Q: What does DFT (r2SCAN) give for monoclinic Hg$_{2}$SiGeSe$_{2}$ (Pc, No. 7) (remark: doubtful: it relaxed to a cell whose proportions differ from the given one's by over 8%)?
A: The hole effective mass (harmonic mean over directions) is 0.405 m0, the max. Γ phonon freq. (computed cell) is 292.8 cm-1 and the enthalpy of mixing ΔH$_{mix}$ from the Pmn21 end members HgGeSe and HgSiSe is -0.943 meV/atom.

Task: estimate the DFT-PBEsol result for rock-salt HfN (Fm-3m) (+5.4% shear strain between [110] and [001]).
Answer: D(E) averaged from about 0.2 eV below to about 0.2 eV above E$_{F}$ 0.289 states/eV per atom, mean magnitude of the group velocity on the Fermi surface 10.96 10⁵ m/s, orientationally averaged unscreened plasma frequency 9.150 eV, ρ$_{0λ}$ averaged over transport directions 6.750 10⁻¹⁶ Ω m² and shear stress τ 6.291 GPa
When HfN (Fm-3m) is measured, the plasma energy is 7.3 eV (film, 295 K, Drude-Lorentz fit to published optical spectra).

Q: What does DFT-PBEsol give for InAlPAs (P3m1) (remark: without LO-TO splitting)?
A: The highest Γ-point phonon frequency is 407 cm-1.

Task: estimate the DFT (r2SCAN) result for tetragonal SnPbTi$_{2}$O$_{6}$ (I4mm, No. 107).
Answer: ρ$_{calc}$ 6.470 g/cm^3, mean NN distance 1.970 angstrom, lattice parameter along the a axis 5.416 angstrom, unit-cell parameter c 9.059 angstrom, average nearest-neighbor distance around Pb (CN = 8) 2.651 angstrom and average nearest-neighbor distance around Sn (CN = 8) 2.592 angstrom

Task: estimate the DFT (r2SCAN) result for tetragonal platinum(II) sulfide (under 3 GPa pressure).
Answer: volume per atom 18.3 Å³ per atom
Experimentally, PtS (P42/mmc) at ambient pressure has a volume of 18.36 Å³/atom (diffraction).

Task: estimate the SCAN+rVV10 result for rhombohedral CsCu$_{4}$P$_{3}$ (R-3m, No. 166).
Answer: formation energy per atom -0.14 eV/atom

Q: What does DFT (LDA) give for rhombohedral SnSb$_{2}$Te$_{4}$ (R-3m, No. 166) (-1.2% (0001) biaxial strain) (remark: without LO-TO splitting)?
A: The highest Γ-point phonon frequency is 169 cm-1.
Experiment gives unstrained SnSb2Te4 (rhombohedral septuple-layer, R-3m) a highest zone-centre phonon of 162.4 cm⁻¹ (single crystal, 300 K, Raman).

Q: What does TASK give for cubic perovskite cesium magnesium chloride?
A: The theoretical energy gap is 7.01 eV.
When CsMgCl3 (P63/mmc) is measured, the band gap is 8.5 eV.

Q: What does GFN1-xTB (tight binding) give for GaGeSi6 (R3)?
A: The D(E) averaged from about 0.2 eV below to about 0.2 eV above E$_{F}$ is 0.474 states/eV per atom.

Task: estimate the DFT-PBEsol result for tetragonal MgZrCd (P4/nmm, No. 129).
Answer: stiffness matrix element C33 86.87 GPa, stiffness matrix element C44 53.59 GPa, orientationally averaged unscreened plasma frequency 4.464 eV, in-plane Drude plasma frequency 4.989 eV, ħω_p,c 3.163 eV and ρ$_{0λ}$ averaged over transport directions 14.46 10⁻¹⁶ Ω m²

Q: What does PET-OMat-S (machine-learned potential) give for MgTi2Rh3 (P4/mmm)?
A: The formation energy per atom is -0.76 eV/atom.

Q: What does DFT-PBEsol give for trigonal ScInWO$_{6}$ (P-31c, No. 163)?
A: The electron effective mass m* is 1.03 m0.

Q: What does DFT (LDA) give for rhombohedral InAl$_{4}$P$_{4}$Sb (R3m, No. 160)?
A: The theoretical energy gap is 0.24 eV.

Q: What does vdW-DF3-opt1 give for rock-salt AlAs (Fm-3m)?
A: The formation energy per atom is -0.25 eV/atom.
When AlAs (F-43m) is measured, the formation enthalpy is -29 kcal/mol.

Task: estimate the DFT-PBEsol result for orthorhombic CsAsO$_{3}$ (Pmmn, No. 59).
Answer: average high-frequency dielectric constant 3.038 and n$_{∞}$ (orientational average) 1.743

Q: What does DFT (r2SCAN) give for Ga2AlBN4 (P3m1) (remark: without LO-TO splitting)?
A: The highest Γ-point phonon frequency is 1115 cm-1.

Q: What does PET-OMat-S (machine-learned potential) give for trigonal SrPbSeO$_{6}$ (P312, No. 149) (remark: without LO-TO splitting)?
A: The highest Γ-point phonon frequency is 622 cm-1.

Task: estimate the HISS result for rhombohedral TlSbTe$_{2}$ (thallium antimony telluride) (R3m, No. 160).
Answer: theoretical E$_{g}$^dir 0.714 eV

Task: estimate the DFT-PBEsol result for monoclinic GaB$_{3}$P$_{4}$ (Cm, No. 8).
Answer: formation energy per atom -0.22 eV/atom

Q: What does DFT (LDA) give for tetragonal YScO$_{2}$H$_{2}$ (P-4m2, No. 115)?
A: The electron effective mass m* is 0.82 m0.

Q: What does DFT (r2SCAN) give for MgZnPbSnS4 (P2/m) (+1.2% uniaxial strain along [010])?
A: The lattice parameter along the a axis is 6.691 angstrom, the b-axis lattice constant is 3.917 angstrom, the unit-cell parameter c is 6.864 angstrom, the ρ$_{calc}$ is 5.310 g/cm^3, the mean NN distance is 2.684 angstrom and the shortest Pb–X distance (X in the first shell) is 2.944 angstrom.

Q: What does r2SCAN+SOC give for orthorhombic MgNiTh$_{2}$N$_{4}$ (Pmm2, No. 25) ([001], [100] shear strain component = +1.5%)?
A: The D(E) averaged from about 0.2 eV below to about 0.2 eV above E$_{F}$ is 0.197 states/eV per atom, the total energy per atom referenced to zero strain is 0.216 meV/atom and the shear stress τ is 0.310 GPa.

Task: estimate the DFT (r2SCAN) result for monoclinic In$_{4}$NSbAs$_{2}$ (Pm, No. 6).
Answer: formation energy per atom -0.12 eV/atom

Task: estimate the SevenNet-0 (machine-learned potential) result for Pd2AuIn3 (P-3m1).
Answer: K$_{0}$ 105 GPa

Q: What does SOGGA11-X give for rhombohedral MgZnSe$_{2}$ (R3m, No. 160) (-1.5% (0001) biaxial strain)?
A: The theoretical energy gap is 4.65 eV.

Task: estimate the PET-MAD-S 1.6 (machine-learned potential) result for rhombohedral Mg$_{2}$Sc$_{2}$Pt$_{3}$ (R-3m, No. 166).
Answer: formation energy per atom -1.10 eV/atom

Q: What does r2SCAN+D3(BJ)-ATM give for rhombohedral Cs$_{5}$CuSbAs (R3m, No. 160)?
A: The average high-frequency dielectric constant is 6.393 and the n$_{∞}$ (orientational average) is 2.529.

Q: What does DFT (r2SCAN) give for orthorhombic Cu$_{2}$CdSnSe$_{2}$Te$_{2}$ (Fmm2, No. 42)?
A: The volume per atom is 27.3 Å³ per atom.

Task: estimate the DFT (r2SCAN) result for rhombohedral Ti$_{2}$Ni$_{2}$GeSi (R3m, No. 160) (using the Ti$_{2}$Pt$_{2}$GeSi cell parameters) (remark: without LO-TO splitting).
Answer: highest Γ-point phonon frequency 277 cm-1

Q: What does DFT-PBEsol give for tetragonal RuPt$_{2}$AgAl$_{2}$ (P-4m2, No. 115)?
A: The stiffness matrix element C33 is 188.0 GPa, the stiffness matrix element C44 is 35.77 GPa, the orientationally averaged unscreened plasma frequency is 3.063 eV, the in-plane Drude plasma frequency is 3.450 eV, the ħω_p,c is 2.084 eV and the ρ$_{0λ}$ averaged over transport directions is 18.42 10⁻¹⁶ Ω m².

Task: estimate the GFN1-xTB (tight binding) result for trigonal In$_{2}$GaN$_{3}$ (P-3m1, No. 164) (under uniaxial strain of -0.75% in the [0001] direction).
Answer: volume per atom 13.0 Å³ per atom

Q: What does DFT-PBEsol give for L10 VPt (+3% (100) biaxial strain)?
A: The theoretical energy gap is 0.00 eV.